Volume: calculated and measured

Er7C2NI12 (P-1). Calculations give 33.29 Å³/atom with r2SCAN+rVV10. In the lab it is 33.56 Å³/atom (diffraction).

Sm2InGe2 (P4/mbm). Calculations give 23.46 Å³/atom with r2SCAN+rVV10 and 23.86 Å³/atom with r2SCAN meta-GGA. Measurements give 23.23 Å³/atom (120 K, diffraction).

C4H4KN3O5 (P21/c). Calculations give 10.61 Å³/atom with r2SCAN+rVV10. Measurements give 11.17 Å³/atom (298 K, diffraction).

K2PtS15 (Cc). Calculations give 24.87 Å³/atom with r2SCAN+rVV10. Measurements give 27.53 Å³/atom (diffraction).